DFT results

compound; symmetry; theory; remark; result; lab value
β-MnS; F-43m; BEEF-vdW; -; site-resolved spin magnetic moment of Mn 4.02 μ_B; ordered moment 5 μB (β, zinc blende, for Mn)
Cu2MnIn; Fm-3m; PBE0; -; site-resolved spin magnetic moment of Mn 4.29 μ_B; -
Ni2In-type MnPtGa; -; r2SCAN+rVV10; -; site-resolved spin magnetic moment of Mn 4.00 μ_B; -
Sm₂Mn₃Sb₄S₁₂; C2/m, #12; rev-vdW-DF2; 4f moments left out; site-resolved spin magnetic moment of Mn 4.01 μ_B; -
BaMn₂Sb₂; I4/mmm, #139; GGA-PBE; -; site-resolved spin magnetic moment of Mn 3.70 μ_B; ordered moment 3.83 μB (tetragonal ThCr2Si2-type, single crystal, for Mn, 6 K, single-crystal neutron diffraction)
manganese distannide (MnSn₂); I4/mcm, #140; revPBE; -; site-resolved spin magnetic moment of Mn 2.88 μ_B; ordered moment 2.33 μB (for Mn, neutron diffraction)
cubic perovskite TlMnCl3; Pm-3m; SCAN; -; site-resolved spin magnetic moment of Mn 4.36 μ_B; TlMnCl3 (phase not stated): ordered moment 4.7 μB (for Mn, 77 K)
pyrite-type manganese diselenide; -; LAK; -; site-resolved spin magnetic moment of Mn 4.45 μ_B; ordered moment 5 μB (cubic, for Mn, 4.2 K)
spinel manganese ferrite; -; B3LYP; -; "site-resolved spin magnetic moment of Mn 3.92 μ_B; site-resolved spin magnetic moment of Fe 3.97 μ_B"; ordered moment 4.6 μB (spinel, for Mn, 4.2 K, tetrahedral A site, neutron diffraction), ordered moment 3.78 μB (spinel, for Fe, 300 K, octahedral B site, neutron diffraction)
Na₂MnGe₂Se₆; I4/mcm, #140; optB86b-vdW; -; site-resolved spin magnetic moment of Mn 4.10 μ_B; -
mullite-type BiMn₂O₅; -; PBE+D3; -; site-resolved spin magnetic moment of Mn 2.97 μ_B; -
manganese(II) bromide (MnBr₂); P-3m1, #164; MS2; -; site-resolved spin magnetic moment of Mn 4.47 μ_B; ordered moment 5 μB (CdI2 type, for Mn)
Pd2MnSn; Fm-3m; GGA-PBEsol; -; site-resolved spin magnetic moment of Mn 3.85 μ_B; ordered moment 4.23 μB (for Mn, magnetic and neutron diffraction study)
manganese germanium diphosphide (MnGeP₂); I-42d, #122; HSE06+D3; D3 may have made this false; site-resolved spin magnetic moment of Mn 4.12 μ_B; -
cubic perovskite potassium manganese fluoride; Pm-3m, #221; rev-vdW-DF2; -; site-resolved spin magnetic moment of Mn 4.11 μ_B; ordered moment 5.1 μB (perovskite, for Mn, neutron diffraction)
Mn₃Sn; P6₃/mmc, #194; r2SCAN+rVV10; -; site-resolved spin magnetic moment of Mn 3.80 μ_B; ordered moment 3 μB (for Mn, by neutron diffraction)
crednerite (CuMnO₂); -; PBE0; -; site-resolved spin magnetic moment of Mn 3.32 μ_B; ordered moment 3.03 μB (for Mn, 4 K, neutron powder diffraction)
rhodochrosite (manganese carbonate); R-3c, #167; r2SCAN+rVV10; -; site-resolved spin magnetic moment of Mn 4.25 μ_B; ordered moment 5 μB (calcite, for Mn)
2-manganese tetraphosphide; -; MS2; -; site-resolved spin magnetic moment of Mn 0.00 μ_B; -
thortveitite-type manganese pyrophosphate; C2/m, #12; r2SCAN meta-GGA; -; site-resolved spin magnetic moment of Mn 4.22 μ_B; -
hexagonal lutetium manganite; P6₃cm, #185; B3LYP; -; site-resolved spin magnetic moment of Mn 3.22 μ_B; ordered moment 3.7 μB (hexagonal YMnO3 type, for Mn, neutron diffraction)
L10 platinum manganese; -; vdW-DF3-opt2; -; site-resolved spin magnetic moment of Mn 3.60 μ_B; ordered moment 4.3 μB (tetragonal, for Mn, 290 K)
B20 manganese monosilicide; P2₁3, #198; vdW-DF-cx; -; site-resolved spin magnetic moment of Mn 0.94 μ_B; ordered moment 0.4 μB (cubic B20, for Mn, helimagnetic ordered state)
h-holmium manganite; -; r2SCAN0; 4f moments left out; site-resolved spin magnetic moment of Mn 3.28 μ_B; ordered moment 3.5 μB (hexagonal YMnO3 type, for Mn, neutron diffraction)
ScMn₂ Laves phase; -; LAK; -; site-resolved spin magnetic moment of Mn 3.92 μ_B; -
manganese aluminate spinel; Fd-3m, #227; BEEF-vdW; -; site-resolved spin magnetic moment of Mn 3.94 μ_B; ordered moment 3.58 μB (spinel, for Mn, 4.2 K, tetrahedral site, inversion 0.042, not corrected for inversion, neutron diffraction)
La4Cu6MnS10; P-1; MS2; -; site-resolved spin magnetic moment of Mn 4.28 μ_B; -
sursassite (Mn₂Al₃Si₃O₁₁(OH)₃); -; vdW-DF3-opt2; -; site-resolved spin magnetic moment of Mn 4.14 μ_B; -
MnNb2O6; Pbcn; BLYP; -; site-resolved spin magnetic moment of Mn 4.03 μ_B; -
D8₈ Mn₅Si₃; -; rVV10; -; site-resolved spin magnetic moment of Mn 2.34 μ_B; ordered moment 2.3 μB (for Mn, the largest of the sites' moments)
half-Heusler MnIrSn; -; rVV10; -; site-resolved spin magnetic moment of Mn 3.46 μ_B; -
tetragonal spinel zinc manganite; -; revPBE; -; site-resolved spin magnetic moment of Mn 3.14 μ_B; -